Simulation summary

## GeSi7 (R3), Al_Ge, 1 in 4
DFT (PBEsol) results
lattice constant a: 9.436 Å
unit-cell parameter c: 5.725 Å
average bond length at the dopant site (4 nearest neighbors): 2.467 Å
ΔV/V (per-atom volumes): 0.154 %

## GaF3 (gallium fluoride) (R-3c), vanadium atom occupying a Ga lattice site, 1 in 8
DFT (PBE) results
lattice constant a: 5.111 Å
unit-cell parameter c: 13.41 Å
average bond length at the dopant site (6 nearest neighbors): 1.959 Å
ΔV/V (per-atom volumes): 0.817 %

## Hf2Ti3NbN6 (C2/m), C_N (next to 3 Hf and 3 Ti), 8.33% C
DFT (r2SCAN) results
lattice constant a: 16.11 Å
lattice parameter b: 3.103 Å
unit-cell parameter c: 5.364 Å
average bond length at the dopant site (6 nearest neighbors): 2.187 Å
ΔV/V (per-atom volumes): 0.586 %

## GeSi5N8 (I-4), Bi_Si (site 2 of 2), 1 in 20
DFT (PBE) results
lattice constant a: 6.587 Å
unit-cell parameter c: 6.690 Å
average bond length at the dopant site (4 nearest neighbors): 2.186 Å
ΔV/V (per-atom volumes): 3.061 %

## hexagonal Mn3Sn (P63/mmc)
DFT (r2SCAN) results
lattice constant a: 5.774 Å
unit-cell parameter c: 4.602 Å
observed: a = 5.67, c = 4.53 Å (diffraction)

## Sn9Si7 (Cm), Ga_Sn (site 4 of 7), 11.1% Ga
DFT (r2SCAN) results
lattice constant a: 8.502 Å
lattice parameter b: 8.513 Å
unit-cell parameter c: 12.05 Å
average bond length at the dopant site (4 nearest neighbors): 2.480 Å
ΔV/V (per-atom volumes): -2.808 %

## NbN (niobium nitride) (I41md)
DFT (PBE) results
lattice constant a: 2.911 Å
unit-cell parameter c: 10.33 Å
ρ_calc: 8.112 g/cm³
average nearest-neighbor distance ⟨dNN⟩: 2.224 Å
minimum interatomic distance: 2.224 Å
observed: NbN (phase not stated): density = 8.4 g/cm³ (298 K)

## CuIn2PS2 (I-4m2)
DFT (PBEsol) results
lattice constant a: 4.015 Å
unit-cell parameter c: 16.59 Å
ρ_calc: 4.822 g/cm³
average nearest-neighbor distance ⟨dNN⟩: 2.408 Å
minimum interatomic distance: 2.310 Å

## Ge3Si (P-4m2), Al_Si, 1 in 8
DFT (PBE) results
lattice constant a: 4.030 Å
unit-cell parameter c: 5.696 Å
average bond length at the dopant site (4 nearest neighbors): 2.485 Å
ΔV/V (per-atom volumes): 0.695 %

## Nb (niobium) (Im-3m)
DFT (PBEsol) results
lattice constant a: 3.268 Å
ρ_calc: 8.841 g/cm³
average nearest-neighbor distance ⟨dNN⟩: 2.830 Å
minimum interatomic distance: 2.830 Å
observed: a = 3.307 Å (bcc), density = 8.569 g/cm³ (293 K)

## InGaSe3 (R3c)
DFT (PBE) results
lattice constant a: 6.806 Å
unit-cell parameter c: 18.34 Å
ρ_calc: 5.709 g/cm³
average nearest-neighbor distance ⟨dNN⟩: 2.576 Å
minimum interatomic distance: 2.539 Å

## TaNbP2 (Pc)
DFT (PBEsol) results
lattice constant a: 4.688 Å
lattice parameter b: 4.688 Å
unit-cell parameter c: 6.111 Å
ρ_calc: 8.993 g/cm³
average nearest-neighbor distance ⟨dNN⟩: 2.513 Å
conventional unit cell angle β: 112.6 degrees